DFT results

We ran MACE-MPA-0 (machine-learned potential) on ZrFeNiSi2 in I-4m2 and found that its bulk modulus is 166 GPa.
We ran PET-OMat-S (machine-learned potential) on ScSbTe3 in Pnma and found that its bulk modulus is 20 GPa.
When Ag3AlGa2S6 in P31m is calculated with PET-OMAD-S (machine-learned potential), the bulk modulus is 82 GPa.
When Ni12AlSi3 in P4/mmm is calculated with SevenNet-l3i5 (machine-learned potential), the bulk modulus is 205 GPa.
When Fe3Pd5 in P4/mmm is calculated with EAM (force field), the bulk modulus is 182 GPa.
When CdHg2SSe2 in Cmc2_1 is calculated with PBEsol, the bulk modulus is 54 GPa.
We ran SevenNet-l3i5+D3(BJ) (machine-learned potential) on Hg2Ge2P3As in C2 and found that its bulk modulus is 72 GPa.
When Sc8BiSbTe6 in Fmm2 is calculated with PET-OMat-S (machine-learned potential), the bulk modulus is 62 GPa.
We ran HSE06 on Nb2FeNiSn2 in I-42d and found that its bulk modulus is 171 GPa.
We ran PBEsol on Zr4Sn in Imma and found that its bulk modulus is 107 GPa.
We ran PET-OMat-S (machine-learned potential) on Sr2BaCa3N2Sb2 in Fmmm and found that its bulk modulus is 49 GPa.
When YAgPb2S4 in P2/m is calculated with PBEsol, the bulk modulus is 70 GPa.
When zinc-blende ScN in F-43m is calculated with r2SCAN, the bulk modulus is 150 GPa. Experimentally, ScN (Fm-3m) has a bulk modulus of 221 GPa (powder, synchrotron XRD in a diamond anvil cell to 53.9 GPa).
When Sc2Ni6Ge in C2/m is calculated with SevenNet-0 (machine-learned potential), the bulk modulus is 146 GPa.
We ran PBEsol on MoRu4Ni3 in Pmm2 and found that its bulk modulus is 287 GPa.
When AuSn2Sb in R-3m is calculated with PBEsol, the bulk modulus is 71 GPa.